With LDA, we obtain for C18H12N2S2 (P-1) a reciprocal of the direction-averaged inverse hole effective mass of 1.449 m_0.
With r2SCAN, we obtain for GaAl3BP5 (R3m) (+1% biaxial strain in the (10-10) plane) a reciprocal of the direction-averaged inverse hole effective mass of 0.321 m_0, an energy difference ΔE with respect to the unstrained lattice of 2.328 meV atom⁻¹ and a mean biaxial stress (tension positive) of 2.011 GPa.
Calculations on SrGe$_{2}$Te$_{3}$ (Immm, orthorhombic) with EV93 (remark: doubtful) yield a reciprocal of the direction-averaged inverse hole effective mass of 0.132 m_0.
With r2SCAN, we obtain for lanthanum aluminum tungsten oxide (LaAlWO$_{6}$) (P312, trigonal) (remark: doubtful) a reciprocal of the direction-averaged inverse hole effective mass of 1.625 m_0.
With r2SCAN, we obtain for HfSn3S7Se (R3m) (-2.4% biaxial strain in the (0001) plane) a reciprocal of the direction-averaged inverse hole effective mass of 0.791 m_0, an energy difference ΔE with respect to the unstrained lattice of 9.433 meV atom⁻¹ and a mean biaxial stress (tension positive) of -2.668 GPa.
Calculations on Sn$_{2}$HfSSe$_{5}$ (P3m1, trigonal) with r²SCAN+rVV10 yield a reciprocal of the direction-averaged inverse hole effective mass of 0.558 m_0.
Calculations on C2H9N11O8 (C2/c) (at 1 GPa) with rVV10 (remark: doubtful: two programs disagree under rVV10) yield a reciprocal of the direction-averaged inverse hole effective mass of 4.782 m_0.
Calculations on C$_{5}$BCl$_{2}$MnO$_{5}$ (Fdd2, orthorhombic) (P = 1 GPa) with r²SCAN+rVV10 (remark: doubtful) yield a reciprocal of the direction-averaged inverse hole effective mass of 7.584 m_0.
Calculations on Cd$_{7}$Se$_{6}$Te (R3m, rhombohedral) with r2SCAN yield a reciprocal of the direction-averaged inverse hole effective mass of 0.303 m_0.
With r²SCAN+D3(BJ), we obtain for BrI (Cmcm) (-3% biaxial strain in the (001) plane) (remark: doubtful) a reciprocal of the direction-averaged inverse hole effective mass of 2.438 m_0.
Calculations on K2Rb2TeSe (Imma) with r2SCAN (remark: doubtful) yield a reciprocal of the direction-averaged inverse hole effective mass of 4.004 m_0.
With LDA, we obtain for RbLiH$_{2}$Br$_{2}$Cl$_{2}$ (C2, monoclinic) (+2.4% [010] uniaxial strain) a reciprocal of the direction-averaged inverse hole effective mass of 1.886 m_0.
With TASK, we obtain for barium strontium chloride (BaSrCl$_{4}$) (P4/mmm, tetragonal) ((110) in-plane biaxial strain of +0.8%) a reciprocal of the direction-averaged inverse hole effective mass of 1.245 m_0.
Calculations on CaV2O6 (C2/m) (-0.5% uniaxial strain along [010]) with LDA yield a reciprocal of the direction-averaged inverse hole effective mass of 3.057 m_0.
Calculations on lithium beryllium tin selenide (Li$_{2}$BeSnSe$_{4}$) (I$\bar{4}$, tetragonal) (P = 0.5 GPa) with rev-vdW-DF2 yield a reciprocal of the direction-averaged inverse hole effective mass of 0.514 m_0.
Calculations on Li2MgSiS4 (I-4) (+1% biaxial strain in the (001) plane) with r2SCAN (remark: doubtful) yield a reciprocal of the direction-averaged inverse hole effective mass of 1.340 m_0.
With PBEsol, we obtain for indium aluminum gallium selenide (In$_{2}$AlGaSe$_{4}$) (P1, triclinic) ((010) in-plane biaxial strain of -0.8%) a reciprocal of the direction-averaged inverse hole effective mass of 0.298 m_0, an energy difference ΔE with respect to the unstrained lattice of 0.624 meV atom⁻¹ and a mean biaxial stress (tension positive) of -0.451 GPa.
Calculations on potassium manganese sulfide (K$_{2}$MnS$_{2}$) (Ibam, orthorhombic) with r2SCAN yield a reciprocal of the direction-averaged inverse hole effective mass of 1.143 m_0 and a maximum spin magnetic moment on a single atom of 4.343 μ_B. When it is measured, the ordered moment is 2.279 μB (orthorhombic K2MnS2 type, single crystal, for Mn, 4 K, single-crystal neutron diffraction).
With PBEsol, we obtain for Pb$_{2}$BO$_{3}$Br (P321, trigonal) a reciprocal of the direction-averaged inverse hole effective mass of 1.069 m_0, a Voigt–Reuss–Hill shear modulus of 15.17 GPa, a Hill Young's modulus E$_{H}$ of 39.46 GPa, an elastic tensor component C$_{11}$ of 72.12 GPa and an elastic tensor component C$_{12}$ of 41.54 GPa.
With LDA, we obtain for Ba$_{2}$TlPCl$_{2}$ (P$\bar{6}$m2, hexagonal) ((0001) in-plane biaxial strain of +4.5%) (remark: doubtful: the gap is so narrow that the bands may be inverted) a reciprocal of the direction-averaged inverse hole effective mass of 0.794 m_0.
With r²SCAN+rVV10, we obtain for BaSr2CaHf2Ti2O12 (R3m) a reciprocal of the direction-averaged inverse hole effective mass of 1.345 m_0.
With WC, we obtain for zinc tin nitride (Pna2$_{1}$, orthorhombic) (using the ZnGeN$_{2}$ cell parameters) a reciprocal of the direction-averaged inverse hole effective mass of 0.277 m_0.
Calculations on C6H5BrN2 (P-1) (at 4 GPa) with optPBE-vdW (remark: doubtful) yield a reciprocal of the direction-averaged inverse hole effective mass of 5.092 m_0.
Calculations on Ca$_{2}$TeF$_{2}$ (P$\bar{3}$m1, trigonal) (under biaxial strain of -1.5% in the (11$\bar{2}$0) plane, other dimensions fixed) with HSE06 (remark: doubtful) yield a reciprocal of the direction-averaged inverse hole effective mass of 0.580 m_0.
Calculations on strontium oxide (P6$_{3}$/mmc, hexagonal) with MS0 yield a reciprocal of the direction-averaged inverse hole effective mass of 0.863 m_0 and a median optical excitation energy of 9.001 eV.
Calculations on strontium lanthanum scandium oxide (SrLaScO$_{4}$) (I4mm, tetragonal) with WC (remark: doubtful) yield a reciprocal of the direction-averaged inverse hole effective mass of 0.940 m_0.
With r2SCAN, we obtain for intermetallic CsRbCa$_{2}$Bi$_{2}$ (P4mm, tetragonal) (remark: doubtful) a reciprocal of the direction-averaged inverse hole effective mass of 2.404 m_0.
With PBEsol, we obtain for Cu2Al2SeTe3 (C2) a reciprocal of the direction-averaged inverse hole effective mass of 0.244 m_0.
With AM05, we obtain for ScAgSe2 (P-3m1) a reciprocal of the direction-averaged inverse hole effective mass of 0.251 m_0.
With LDA, we obtain for SrYAgSe3 (Cmcm) a reciprocal of the direction-averaged inverse hole effective mass of 0.394 m_0.
With vdW-DF-cx, we obtain for tetradymite-type Bi$_{2}$Se$_{2}$Te ((11$\bar{2}$0) in-plane biaxial strain of +4.5%) a reciprocal of the direction-averaged inverse hole effective mass of 0.536 m_0.
With r²SCAN+D3(BJ)-ATM+SOC, we obtain for C2H6Mg (P21/c) (on the lattice of C2H6Zn) a reciprocal of the direction-averaged inverse hole effective mass of 2.021 m_0.